A random alloy of NiW0.5Mo0.5O4 [P2/c] was studied in HSE06, where its computed band gap equals 3.48 eV. A configurationally random alloy of (LaxGd1−x)2O3 (x = 0.25) [Ia-3] was studied in HSE06, where its computed band gap equals 5.10 eV. Within HSE06, a configurationally random alloy of SrxCa1−xV3O7 (x = 0.375) [Pnma] is found to have a computed band gap of 3.81 eV. A configurationally random alloy of Cu3VPO8 [P-1] was studied in HSE06, where its computed band gap equals 3.39 eV. Within r2SCAN+rVV10, RbAuBr5 [C2/c] is found to have a computed band gap of 0.00 eV. Within r2SCAN+rVV10, BaScGe [P4/nmm] is found to have a computed band gap of 0.00 eV. Na2B12I12 [P-1] was studied in r2SCAN+rVV10, where its computed band gap equals 2.06 eV. Within HSE06, a configurationally random alloy of AgAl(Te1−xSx)2 (x = 0.104) [I-42d] is found to have a computed band gap of 2.04 eV. SbTeU [P4/nmm] was studied in r2SCAN+rVV10, where its computed band gap equals 0.00 eV. Experiment gives SbTeU (P4/nmm) a band gap of 0 eV (a metal, no gap). Within r2SCAN+rVV10, PtRhSe4 [P2/m] is found to have a computed band gap of 0.00 eV. A configurationally random alloy of CaVxSn1−xO3 (x = 0.375) [Pnma] was studied in HSE06, where its computed band gap equals 2.56 eV. AsCo2 [Amm2] was studied in r²SCAN, where its computed band gap equals 0.00 eV. Within HSE06, a configurationally random alloy of SrxCa1−xTa2O6 (x = 0.25) [Pnma] is found to have a computed band gap of 5.08 eV. Within r2SCAN+U+rVV10, Br3ITi2 [Pmn21] is found to have a computed band gap of 2.08 eV. A configurationally random alloy of LuxY1−xNiO3 (x = 0.75) [P21/c] was studied in HSE06, where its computed band gap equals 1.21 eV. BLaO5Si [P31] was studied in r²SCAN, where its computed band gap equals 5.19 eV.